MnO6V2 in No. 12 (at p = 16 GPa) was studied in MACE-MPA-0 (machine-learned potential), where its atomic volume equals 10 A^3/atom.
β-quartz O2Si (under biaxial strain of +1.5% in the (11-20) plane) was studied in DFT (PBEsol), where its atomic volume equals 14 A^3/atom. In the lab, unstrained O2Si (P6222) shows a volume of 13.23 Å³/atom (diffraction).
Within DFT (PBE), CdCl6PbRb2 in No. 123 is found to have an atomic volume of 34 A^3/atom.
Bi3Li2NaS6 in No. 12 (under biaxial strain of +3% in the (010) plane) was studied in r2SCAN meta-GGA, where its atomic volume equals 23 A^3/atom.
Within DFT (PBE), HfTiO4 in P21212 (-3% biaxial strain in the (001) plane) is found to have an atomic volume of 11 A^3/atom.
Within CHGNet 0.3.0 (machine-learned potential), Ge3S2Se3Sn3Te in No. 38 (at p = 1 GPa) (remark: doubtful: it relaxed to a cell whose proportions differ from the given one's by over 8%) is found to have an atomic volume of 26 A^3/atom.
Nb3WO8 in Cmmm was studied in DFT (PBEsol) (remark: doubtful: the cell isn't fully relaxed), where its atomic volume equals 11 A^3/atom.
defect chalcopyrite CdGa2S4 in No. 82 (ε_[100] = +3%, uniaxial) was studied in DFT (PBEsol), where its atomic volume equals 23 A^3/atom. As measured, unstrained CdGa2S4 (I-4) has a volume of 22.37 Å³/atom (diffraction).
Within DFT-LDA, AsSSe2Tl3 in No. 8 is found to have an atomic volume of 26 A^3/atom.
Within r2SCAN+rVV10, CoLi2MnP2 in No. 115 (under biaxial strain of +1% in the (001) plane) is found to have an atomic volume of 13 A^3/atom.
AlInAsSb in Pmm2 was studied in MACE-MPA-0 (machine-learned potential), where its atomic volume equals 29 A^3/atom.
Within TPSS, BaBi2Mg2 in No. 164 is found to have an atomic volume of 34 A^3/atom. In experiments on it, the volume is 33.63 Å³/atom (diffraction).
Within rev-vdW-DF2, AuPb2Sn2 in No. 37 (under biaxial strain of +2% in the (001) plane) is found to have an atomic volume of 30 A^3/atom.
Within r2SCAN meta-GGA, BiCdSSb in No. 129 (at p = 3 GPa) is found to have an atomic volume of 25 A^3/atom.
Within DFT (PBEsol), HfNbO6Pb2 in No. 123 (under biaxial strain of -1.2% in the (110) plane) is found to have an atomic volume of 13 A^3/atom.
AlAuCuPt in No. 47 (at p = 9 GPa) was studied in EAM (force field) (remark: doubtful: it relaxed to a cell whose proportions differ from the given one's by over 8%), where its atomic volume equals 14 A^3/atom.
Within DFT (PBE), ZnSnO2 in Pm (+1.5% biaxial strain in the (001) plane) is found to have an atomic volume of 16 A^3/atom.
ordered ReS1.5Te0.5 in No. 44 was studied in PBE+D3(BJ), where its atomic volume equals 19 A^3/atom.
Within SevenNet-l3i5 (machine-learned potential), Fe5Ni3 in No. 65 (under biaxial strain of -2.4% in the (100) plane) is found to have an atomic volume of 11 A^3/atom.
Within LAK, MoW2 in No. 69 is found to have an atomic volume of 16 A^3/atom.
CdMn3Te4 in No. 160 (under biaxial strain of +1.6% in the (0001) plane) was studied in DFT (PBE), where its atomic volume equals 34 A^3/atom.
AlSb in No. 166 (at p = 2 GPa) was studied in r2SCAN meta-GGA, where its atomic volume equals 22 A^3/atom. As measured, AlSb (F-43m) at ambient pressure has a volume of 28.86 Å³/atom (diffraction).
Within PET-MAD-S 1.6 (machine-learned potential), Ba2F3Hf2N3 in No. 99 (remark: doubtful: it relaxed to a cell whose proportions differ from the given one's by over 8%) is found to have an atomic volume of 16 A^3/atom.
Au3Cu3Sn2 in No. 38 was studied in PET-OMAD-S (machine-learned potential), where its atomic volume equals 17 A^3/atom.
Within DFT (PBE), wurtzite InSb in P63mc is found to have an atomic volume of 37 A^3/atom. In experiments on InSb (F-43m), the volume is 33.85 Å³/atom (diffraction).
AsBGaN in No. 187 was studied in r2SCAN+D4, where its atomic volume equals 16 A^3/atom.
Within rVV10, MnSbS3 in R-3 is found to have an atomic volume of 21 A^3/atom.
Ba4PdO6 in R-3c was studied in DFT (PBE), where its atomic volume equals 18 A^3/atom.
β-AlH4Li was studied in LAK, where its atomic volume equals 9 A^3/atom. In experiments on AlH4Li (P21/c), the volume is 11.47 Å³/atom (diffraction).
Within PET-OMAD-S (machine-learned potential), Li2TaNbO6 in R3 (+1% uniaxial strain along [0001]) is found to have an atomic volume of 11 A^3/atom.
Within DFT (PBE), CaPbSn2O6 in Amm2 (at 8 GPa) is found to have an atomic volume of 13 A^3/atom.
Within PET-MAD-S 1.6 (machine-learned potential), ordered In0.75Ga0.25Te in No. 97 is found to have an atomic volume of 32 A^3/atom.